DFT results

PBE predicts that the manganese palladium oxide Mn3Pd2O8 in C2/m, monoclinic has a formation energy of -1.18 eV per atom. PBE predicts that the K-Li-Bi compound KLi2Bi in Pmmn, orthorhombic has a theoretical density of 3.66 g/cm^3, an energy above the lowest-energy combination of other phases of -7 meV per atom and a cohesive energy (E_coh) of 2.15 eV per atom. PBE gives BaZrF6 in Fm-3m a net spin moment of 0.00 μB/atom. r2SCAN predicts that FrAtBr in P4mm has a theoretical density of 4.90 g/cm^3 and an energy above the lowest-energy combination of other phases of 34 meV per atom. r²SCAN+rVV10 predicts that the radium zinc phosphide Ra2ZnP2 in Ibam, orthorhombic has a mean atomic volume of 30.2 Å³/atom. r²SCAN+rVV10 predicts that NiFeO2F in Pnma, orthorhombic has a net spin moment of 0.60 μB/atom. PBE gives CeAl2 in Fd-3m a theoretical density of 5.11 g/cm^3, an energy above the lowest-energy combination of other phases of -74 meV per atom, a cohesive energy (E_coh) of 4.20 eV per atom and a Fermi-level density of states of 2.08 per eV per atom. As measured, CeAl2 (Fd-3m) has a density of 4.924 g/cm³ (X-ray density). r²SCAN+rVV10 gives LiLuP2Se6 in P-31c a computed band-gap energy of 2.16 eV. r²SCAN+rVV10 predicts that CsMn2AsPo in C2/m has a mean atomic volume of 29.6 Å³/atom. PBE predicts that the Th-Au-In compound ThAuIn in P6_3mc, hexagonal has a theoretical density of 11.77 g/cm^3, an energy above the lowest-energy combination of other phases of -36 meV per atom, a cohesive energy (E_coh) of 4.47 eV per atom and a Fermi-level density of states of 0.26 per eV per atom. r2SCAN predicts that KNaCuAs in Pmmn has a mean atomic volume of 24.4 Å³/atom. r2SCAN predicts that the yttrium copper sulfide YCuS2 in P2_12_12_1, orthorhombic has a formation energy of -1.57 eV per atom. r2SCAN gives the rubidium yttrium sulfide RbYS2 in R3m, rhombohedral a r2SCAN electronic dielectric constant of 4.38. HSE06+D3 predicts that BiB3S6 in R3 has a net spin moment of 0.00 μB/atom. r²SCAN+rVV10 gives the potassium niobium oxide KNbO2 in R-3m, rhombohedral a theoretical density of 5.42 g/cm^3, an energy above the lowest-energy combination of other phases of 23 meV per atom and a cohesive energy (E_coh) of 5.72 eV per atom. r2SCAN predicts that the ytterbium iridium arsenide YbIrAs in P-62m, hexagonal (spin-paired calculation) has a theoretical density of 13.61 g/cm^3, a cohesive energy (E_coh) of 5.00 eV per atom and a Fermi-level density of states of 0.95 per eV per atom. r2SCAN gives the silver yttrium sulfide AgYS2 in Fd-3m, cubic a net spin moment of 0.00 μB/atom. r²SCAN+U predicts that La2NiGeO6 in R-3 has a theoretical density of 7.13 g/cm^3. HSE06 predicts that CsLiP2O6 in I-42m has a computed band-gap energy of 6.64 eV. r²SCAN+rVV10 gives BeNb4Te2Cl2 in I4/mmm, tetragonal a net spin moment of 0.00 μB/atom. r²SCANh gives pyrochlore Lu2Ti2O7 a mean atomic volume of 11.3 Å³/atom. r²SCAN+rVV10 gives the sodium rhodium arsenide NaRh2As2 in I4/mmm, tetragonal a theoretical density of 6.71 g/cm^3, a cohesive energy (E_coh) of 4.37 eV per atom and a Fermi-level density of states of 0.298 per eV per atom. r²SCAN+U gives the lanthanum chromium oxide LaCrO4 in P6_222, hexagonal a largest atom-resolved magnetic moment of 0.77 μ_B, a saturation magnetization of 0.11 T and a min(E_non-FM) − EFM of 1 meV per magnetic atom. PBE0 gives zabuyelite (Li2CO3) in C2/c, monoclinic a mean atomic volume of 9.8 Å³/atom. Measurements on it find a volume of 9.73 Å³/atom (diffraction). PBE gives the thallium chromium chloride TlCrCl3 in Cmcm, orthorhombic a theoretical density of 4.36 g/cm^3, an energy above the lowest-energy combination of other phases of 41 meV per atom and a cohesive energy (E_coh) of 3.10 eV per atom. PBE gives the lanthanum titanium oxide La3Ti4O12 in Pm, monoclinic a formation energy of -3.25 eV per atom. r²SCAN+U gives KV4O2F5 in Pmm2, orthorhombic a net spin moment of 0.00 μB/atom. r²SCAN+rVV10 gives S in P3_121, trigonal a mean atomic volume of 23.8 Å³/atom. Experimentally, S (Fddd) has a volume of 25.76 Å³/atom (298 K, diffraction). PBE predicts that Be10O7N2 in R3m has a net spin moment of 0.00 μB/atom. r²SCAN+U fit to orders, mean field gives LiCr2F6 in P1 a mean-field Curie temperature from energy mapping of 65 K. r2SCAN gives Heusler ScPd2Al a bulk modulus B of 143 GPa. HSE06 gives the cesium silver gold chloride Cs2AgAuCl6 in C222_1, orthorhombic a computed band-gap energy of 2.89 eV.